Simulation summary

Within PBEsol, monoclinic BaSiP2O8 (space group C2/m) (-3% uniaxial strain along [010], other dimensions held) is found to have a static dielectric constant ε0 of 8.0.
Within HSE06, Zr2AuP (space group Amm2) (remark: without LO-TO splitting) is found to have a top zone-centre optical mode of 310 cm^-1.
rhombohedral La2CCl (space group R-3m) was studied in LAK, where its volume equals 24.5 Å3/atom. Measurements on it find a volume of 23.54 Å³/atom (diffraction).
Within HSE06, trigonal BaInAlGe2 (space group P3m1) is found to have a volume of 26.8 Å3/atom.